Calculated properties

Compound  Space group  System  Theory  Remark  Result  observed
Hf<sub>2</sub>ON<sub>2</sub>  P1, no. 1  interstitial K atom (K<sub>i</sub>)  the study of a defect (r2SCAN, against HSE06's band edges, with one trapped carrier's self-interaction removed)  -  mid-gap defect formation energy in the most favourable chemical-potential limit 4.72 eV; formation energy of interstitial K at mid-gap, referenced to elemental K 4.34 eV  -
Zn<sub>4</sub>BeS<sub>5</sub>  I-4, no. 82  -  HSE06  -  enthalpy of formation -1.00 eV/atom  -
ZnSiF<sub>6</sub>  R-3, no. 148  -  r2SCAN+rVV10  -  volume per atom 10.6 Å³ per atom  -
Cu<sub>2</sub>TiS<sub>4</sub>  Imma, no. 74  -  r2SCAN  -  lowest E<sub>f</sub> (antisite pair) 0.79 eV  -
Gd<sub>2</sub>PdAl<sub>3</sub>  P6<sub>3</sub>/mmc, no. 194  -  r2SCAN  -  theoretical band gap E<sub>g</sub> 0.00 eV  -
AgPd3S4  Pm-3n  -  r2SCAN  -  density ρ 6.42 g/cm3; energy above the convex hull of competing phases 119 meV per atom; cohesive energy (E<sub>coh</sub>) 3.62 eV/atom; N(E<sub>F</sub>) 0.56 per eV per atom  -
InGaBi<sub>2</sub>  I-42d, no. 122  -  r2SCAN+rVV10, from the Fermi surface  -  average plasma frequency ω<sub>p</sub> 0.59 eV  -
CdIn<sub>4</sub>Sb<sub>4</sub>S  R3m, no. 160  (11-20) slab  RPBE  on (11−20), C next to In, O to In and Sb, at a higher saddle than the lowest, with the bond at 1.77 Å  RPBE transition-state energy for CO<sub>2</sub> dissociation 2.08 eV  -
tetragonal inverse spinel Zn<sub>2</sub>GeO<sub>4</sub>  -  (001) slab, against: GaN  HSE06, as a correction to r2SCAN  -  IP_HSE06 7.28 eV; depth of the HSE06 conduction band minimum below the vacuum level 3.55 eV  -
BaCu<sub>8</sub>As<sub>4</sub>  I4/m, no. 87  -  r2SCAN  -  density ρ 7.35 g/cm3; energy above the convex hull of competing phases -19 meV per atom; cohesive energy (E<sub>coh</sub>) 3.71 eV/atom; N(E<sub>F</sub>) 0.29 per eV per atom  -
Lu<sub>17</sub>Al<sub>6</sub>RuO<sub>36</sub>  P1, no. 1  -  r2SCAN  the magnetic order is undecided  largest local moment 1.77 Bohr magnetons; magnetization 0.05 T; E(lowest non-FM order) − E(FM) 0.0 meV per magnetic atom  -
Mg3V4(PO4)6  P-1  neutral V vacancy  r2SCAN+U  -  vacancy-induced Δμ<sub>tot</sub> 1 Bohr magnetons  -
La<sub>3</sub>Au<sub>4</sub>  R-3, no. 148  (14-50) slab  the study of adsorption in HSE06+D4 (starting from r2SCAN's structures)  -  HSE06+D4 adsorption energy of oxygen -2.31 eV  -
MgZrO<sub>3</sub>  R-3, no. 148  (0001) slab  the study of adsorption in HSE06+D4 (starting from r2SCAN's structures)  -  HSE06+D4 adsorption energy of fluorine 1.941 eV  -
HoSbTe<sub>3</sub>  R3m, no. 160  -  r2SCAN+rVV10  -  volume per atom 33.1 Å³ per atom  -
HfTi5C5  C2/m  dilute Ga solute  r2SCAN  -  E<sub>sol</sub>(Ga) 1.71 eV; solution energy of Ga at the solubility limit 2.76 eV; Ga solute misfit volume ΔV 12.7 Å³  -
Fe<sub>13</sub>Pb<sub>3</sub>  Pm-3m, no. 221  -  r2SCAN  -  largest local moment 3.01 Bohr magnetons; magnetization 1.82 T; absolute value of the spin polarization at E<sub>F</sub> 40 %; E(lowest non-FM order) − E(FM) 91 meV per magnetic atom  -
InCrO<sub>3</sub>  R-3, no. 148  -  r2SCAN  -  density ρ 6.38 g/cm3; energy above the convex hull of competing phases 49 meV per atom; cohesive energy (E<sub>coh</sub>) 4.98 eV/atom  -
Mg<sub>8</sub>Zn<sub>7</sub>Si<sub>17</sub>As<sub>32</sub>  I-4, no. 82  no spin  r2SCANh  -  volume per atom 22.5 Å³ per atom  -
ThTaN<sub>3</sub>  Pnma, no. 62  -  r2SCAN  -  enthalpy of formation -1.71 eV/atom  -
CuAl2-type FeSn<sub>2</sub>  -  (312) slab  r2SCAN  -  WF 4.25 eV  -
Sr6P3N  R-3c  -  r2SCAN  -  density ρ 3.50 g/cm3; energy above the convex hull of competing phases 23 meV per atom; cohesive energy (E<sub>coh</sub>) 3.70 eV/atom  -
scheelite-type CaSeO<sub>4</sub>  -  -  r2SCAN  -  m*<sub>DOS</sub>,e 0.58 m0; hole density-of-states effective mass 17.39 m0; minimum energy separation to the next conduction band for states near the CBM 1.51 eV; effective electron mass m<sub>n</sub>* in the direction of lowest mass 0.57 m0; maximum directional electron effective mass 0.65 m0; abs(E<sub>c</sub>↑ − E<sub>c</sub>↓) 0.00 eV  -
CaAs<sub>2</sub>O<sub>6</sub>  P6<sub>3</sub>/mcm, no. 193  -  r2SCAN  -  enthalpy of formation -1.93 eV/atom  -
ScTaO<sub>4</sub>  C2/m, no. 12  -  r2SCAN  -  depth of the hole polaron level 2.25 eV; stabilisation energy of the self-trapped hole relative to the delocalised hole 0.868 eV  -
Rb<sub>3</sub>As  P6<sub>3</sub>/mmc, no. 194  (10-10) slab  r2SCAN+rVV10  -  ionisation energy 1.88 eV  -
Li<sub>2</sub>MgCdP<sub>2</sub>  P-4m2, no. 115  -  r2SCAN+rVV10  -  enthalpy of formation -0.72 eV/atom  -
Zr3N  P63/mmc  -  r2SCAN  -  theoretical band gap E<sub>g</sub> 0.00 eV  -
Cs<sub>2</sub>PtC<sub>2</sub>  P-3m1, no. 164  -  r2SCAN  -  volume per atom 29.2 Å³ per atom  volume = 28.71 Å³/atom (diffraction)
Ca<sub>2</sub>Cu<sub>3</sub>O<sub>5</sub>  Cmmm, no. 65  -  r2SCAN+rVV10  -  magnetic moment 0.00 μB/atom  -
zincochromite (ZnCr<sub>2</sub>O<sub>4</sub>)  -  (311) slab  r2SCAN  -  surface energy 1.98 J m⁻²  -
zincblende CdSe  F-43m, no. 216  Cd self-interstitial (Cd<sub>i</sub>)  the study of a defect (r2SCAN, against HSE06's band edges)  -  mid-gap defect formation energy in the most favourable chemical-potential limit 0.27 eV; energy to form the interstitial from its elemental reservoir at a mid-gap Fermi level 0.27 eV  -